Simulation summary

Compound; Symmetry; observed; Functional; Result
ilmenite-type MgSnO3; R-3; -; rigid-ion Morse (force field); "shear modulus (Hill average) 68.89 GPa; Young's modulus (Hill average) 179.2 GPa; elastic constant C11 286.4 GPa; elastic constant C12 115.7 GPa; elastic constant C13 84.25 GPa; elastic constant C33 225.7 GPa"
B2TaNbO8; I-4m2, #119; -; MACE-MPA-0 (machine-learned potential); "shear modulus (Hill average) 135.4 GPa; Young's modulus (Hill average) 341.4 GPa; highest zone-centre vibration of the computed cell 939.9 cm⁻¹; energy of mixing from BNbO4 and BTaO4 in the I41/amd structure -0.783 meV/atom; Poisson's ratio (Hill average) 0.261; longitudinal speed of sound in a polycrystal 8.073 km/s"
GeSi3C3Sn; P3m1, #156; -; PET-OMat-S (machine-learned potential); "shear modulus (Hill average) 78.80 GPa; Young's modulus (Hill average) 196.7 GPa; elastic constant C11 218.9 GPa; elastic constant C12 69.94 GPa; elastic constant C13 77.14 GPa; elastic constant C33 298.6 GPa"
Ga2Sc5InN8; P1; -; PET-MAD-S 1.6+D3(BJ) (machine-learned potential); "shear modulus (Hill average) 59.40 GPa; Young's modulus (Hill average) 156.4 GPa; highest zone-centre vibration of the computed cell 677.4 cm⁻¹"
B4SbAs3; P-43m, #215; -; PET-OMAD-S (machine-learned potential); "shear modulus (Hill average) 95.11 GPa; Young's modulus (Hill average) 226.5 GPa; energy of mixing from BSb and BAs in the F-43m structure 44.39 meV/atom; Poisson's ratio (Hill average) 0.191; Vickers hardness (empirical estimate) 14.36 GPa; longitudinal speed of sound in a polycrystal 6.707 km/s"
NiCoB2; Amm2, #38; -; SevenNet-l3i5 (machine-learned potential); "shear modulus (Hill average) 91.77 GPa; Young's modulus (Hill average) 248.7 GPa; Poisson's ratio (Hill average) 0.355; longitudinal speed of sound in a polycrystal 7.484 km/s; transverse speed of sound in a polycrystal 3.547 km/s; elastic Debye temperature 595.9 K"
SnIn2Pt3Lu3; Amm2, #38; -; PET-OMAD-S (machine-learned potential); "shear modulus (Hill average) 41.15 GPa; Young's modulus (Hill average) 109.8 GPa; highest zone-centre vibration of the computed cell 171.5 cm⁻¹; Poisson's ratio (Hill average) 0.335; longitudinal speed of sound in a polycrystal 3.537 km/s; transverse speed of sound in a polycrystal 1.763 km/s"
HgTe; F-43m; shear modulus = 14.7 GPa, Young's modulus = 39.4 GPa (290 K, Hill average from single-crystal stiffnesses), C11 = 54.8 GPa (zincblende, 290 K), C12 = 38.1 GPa (zincblende, 290 K), C44 = 20.4 GPa (single crystal, 290 K), Poisson's ratio = 0.344 (isotropic average of measured elastic constants); PET-MAD-S 1.6 (machine-learned potential); "shear modulus (Hill average) 8.10 GPa; Young's modulus (Hill average) 22.66 GPa; elastic constant C11 41.89 GPa; elastic constant C12 35.28 GPa; elastic constant C44 14.52 GPa; Poisson's ratio (Hill average) 0.399"
Ga3InCdMgO8; R3m, #160; -; GGA-PBEsol; "shear modulus (Hill average) 61.14 GPa; Young's modulus (Hill average) 162.8 GPa; highest zone-centre vibration of the computed cell 689.2 cm⁻¹; energy of mixing from Mg2InGa3O8 and Cd2InGa3O8 in the R-3m structure 10.38 meV/atom; Poisson's ratio (Hill average) 0.332; longitudinal speed of sound in a polycrystal 6.346 km/s"
GaAlInYO6; R3, #146; -; MACE-MPA-0 (machine-learned potential); "shear modulus (Hill average) 75.75 GPa; Young's modulus (Hill average) 193.1 GPa; elastic constant C11 306.6 GPa; elastic constant C12 140.9 GPa; elastic constant C13 74.23 GPa; elastic constant C33 172.2 GPa"
InSc5N6; Cmmm, #65; -; GGA-PBE; "shear modulus (Hill average) 136.9 GPa; Young's modulus (Hill average) 331.7 GPa; Poisson's ratio (Hill average) 0.211; longitudinal speed of sound in a polycrystal 8.678 km/s; transverse speed of sound in a polycrystal 5.250 km/s"
AlInSSe; Pm, #6; -; MACE-MPA-0+D3(BJ) (machine-learned potential); "shear modulus (Hill average) 18.17 GPa; Young's modulus (Hill average) 45.88 GPa; highest zone-centre vibration of the computed cell 418.3 cm⁻¹; Poisson's ratio (Hill average) 0.263"
nickel; -; shear modulus = 76 GPa (fcc), Young's modulus = 207 GPa, C11 = 250 GPa (298 K), C12 = 153 GPa (298 K), C44 = 124.2 GPa (single crystal, 300 K), Poisson's ratio = 0.31 (polycrystal, 295 K); MEAM (force field); "shear modulus (Hill average) 93.11 GPa; Young's modulus (Hill average) 239.8 GPa; elastic constant C11 261.7 GPa; elastic constant C12 151.1 GPa; elastic constant C44 132.0 GPa; Poisson's ratio (Hill average) 0.287"
Zn9SnMg2O12; P31m, #157; -; MACE-MPA-0 (machine-learned potential); "shear modulus (Hill average) 24.56 GPa; Young's modulus (Hill average) 68.68 GPa; highest zone-centre vibration of the computed cell 539.2 cm⁻¹; energy of mixing from MgZn3O4 and SnZn3O4 in the P3m1 structure 20.52 meV/atom; Poisson's ratio (Hill average) 0.399; longitudinal speed of sound in a polycrystal 5.346 km/s"
Sn2GeSi5; Cm; -; GGA-PBEsol; "shear modulus (Hill average) 44.08 GPa; Young's modulus (Hill average) 109.9 GPa"
Ta2NbHf2C5; Imm2, #44; -; PET-MAD-S 1.6 (machine-learned potential); "shear modulus (Hill average) 158.3 GPa; Young's modulus (Hill average) 390.9 GPa; highest zone-centre vibration of the computed cell 620.7 cm⁻¹; Poisson's ratio (Hill average) 0.234; longitudinal speed of sound in a polycrystal 6.051 km/s; transverse speed of sound in a polycrystal 3.564 km/s"
Zn2SiO4; Pbam; Zn2SiO4 (willemite, R-3): Debye temperature = 815 K (298 K, calorimetric, effective value from heat capacity at room temperature); rigid-ion Morse (force field); "shear modulus (Hill average) 92.56 GPa; Young's modulus (Hill average) 240.8 GPa; Poisson's ratio (Hill average) 0.301; longitudinal speed of sound in a polycrystal 7.509 km/s; transverse speed of sound in a polycrystal 4.008 km/s; elastic Debye temperature 636.7 K"
Ni5Pd; C2/m, #12; -; PET-OMat-S (machine-learned potential); "shear modulus (Hill average) 83.44 GPa; Young's modulus (Hill average) 219.0 GPa"
ScInGa2O6; R3; -; GGA-PBEsol; "shear modulus (Hill average) 75.74 GPa; Young's modulus (Hill average) 199.5 GPa; highest zone-centre vibration of the computed cell 635.6 cm⁻¹; energy of mixing from ScGaO3 and InGaO3 in the R3c structure 4.497 meV/atom; Poisson's ratio (Hill average) 0.317; longitudinal speed of sound in a polycrystal 6.824 km/s"
Fe2Ru; Fmmm, #69; -; PET-OMat-S (machine-learned potential); "shear modulus (Hill average) 71.04 GPa; Young's modulus (Hill average) 186.9 GPa"
Al2NiCo; Pmma, #51; -; PET-OMat-S (machine-learned potential); "shear modulus (Hill average) 48.37 GPa; Young's modulus (Hill average) 132.2 GPa; Poisson's ratio (Hill average) 0.366; longitudinal speed of sound in a polycrystal 6.168 km/s; transverse speed of sound in a polycrystal 2.835 km/s; elastic Debye temperature 417.3 K"
Sn2S3Te; R-3m, #166; -; PET-OMAD-S+D3(BJ) (machine-learned potential); "shear modulus (Hill average) 25.73 GPa; Young's modulus (Hill average) 64.17 GPa; elastic constant C11 71.23 GPa; elastic constant C12 21.90 GPa; elastic constant C13 25.40 GPa; elastic constant C33 96.86 GPa"
Ni2PdPtSiGe3; Pm, #6; -; PET-OMat-S (machine-learned potential); "shear modulus (Hill average) 52.89 GPa; Young's modulus (Hill average) 140.5 GPa; highest zone-centre vibration of the computed cell 347.7 cm⁻¹; energy of mixing from PtPdNi2Si4 and PtPdNi2Ge4 in the Pm structure 12.32 meV/atom"
Cd3ZnMg2O6; Cm, #8; -; SevenNet-l3i5 (machine-learned potential); "shear modulus (Hill average) 30.16 GPa; Young's modulus (Hill average) 82.60 GPa; highest zone-centre vibration of the computed cell 519.2 cm⁻¹; energy of mixing from Mg5ZnO6 and ZnCd5O6 in the P31m structure 3.894 meV/atom; Poisson's ratio (Hill average) 0.369; longitudinal speed of sound in a polycrystal 5.283 km/s"